{"formula": "LaRu2Zn3", "sg": "#191", "xc": "r2SCAN meta-GGA", "crystal density [g/cm^3]": 8.69, "cohesive energy per atom [eV/atom]": 3.68, "density of states at the Fermi energy [per eV per atom]": 0.64}
{"formula": "Na3AgBi2O6", "sg": "#5", "xc": "HSE06 hybrid DFT", "calculated E_g (direct) [eV]": 2.59, "crystal density [g/cm^3]": 6.86}
{"formula": "ordered MgIn2.5Ga0.5", "sg": "#99", "xc": "GGA-PBE", "shear elastic modulus [GPa]": 7, "elastic modulus [GPa]": 21}
{"formula": "antifluorite Rh2As", "case": "compare: elements", "xc": "GGA-PBEsol", "V_PBEsol [Å³ per atom]": 15.14, "PBEsol formation energy [eV/atom]": -0.464}
{"formula": "TmAlSi", "sg": "#63", "xc": "r2SCAN meta-GGA", "remark": "4f moments left out", "magnetization M [Bohr magnetons per atom]": 0.00}
{"formula": "NaLu2TaO6", "sg": "#146", "xc": "r2SCAN+rVV10", "atomic volume [Å³ per atom]": 12.8}
{"formula": "potassium aurate", "sg": "#127", "xc": "r2SCAN meta-GGA", "atomic volume [Å³ per atom]": 16.1, "expt.": "KAuO2 (Pmmm): volume 15.75 Å³/atom (diffraction)"}
{"formula": "CsAuAs2", "sg": "#148", "xc": "r2SCAN meta-GGA", "magnetization M [Bohr magnetons per atom]": 0.00}
{"formula": "SrZrGeO5", "sg": "C2/c", "xc": "r2SCAN+rVV10", "magnetization M [Bohr magnetons per atom]": 0.00}
{"formula": "MnFeO3", "sg": "Cc", "xc": "r2SCAN+U", "maximum magnetic moment on an individual atom [μB]": 3.87, "magnetization [T]": 0.00, "energetic preference for ferromagnetism over the lowest-lying alternative ordering [meV per magnetic atom]": -136}
{"formula": "potassium chlorate(VII)", "sg": "#88", "xc": "rev-vdW-DF2", "atomic volume [Å³ per atom]": 15.0, "expt.": "KClO4 (Pnma): volume 14.80 Å³/atom (120 K, diffraction)"}
{"formula": "Rb4RuO4", "sg": "#12", "xc": "r2SCAN meta-GGA", "crystal density [g/cm^3]": 4.40, "ΔE vs. competing phases [meV per atom]": -15, "cohesive energy per atom [eV/atom]": 3.65}
{"formula": "Li2CrO3", "sg": "#70", "xc": "HSE06 hybrid DFT", "formation energy per atom [eV/atom]": -2.10}
{"formula": "Te2Br", "sg": "P-1", "xc": "HSE06 hybrid DFT", "calculated E_g (direct) [eV]": 0.93}
{"formula": "Cs5S2Cl", "sg": "#19", "xc": "r2SCAN meta-GGA", "atomic volume [Å³ per atom]": 41.6}
{"formula": "LiBaSF", "sg": "P4/nmm", "xc": "r2SCAN meta-GGA", "crystal density [g/cm^3]": 4.07, "ΔE vs. competing phases [meV per atom]": 36, "cohesive energy per atom [eV/atom]": 4.63}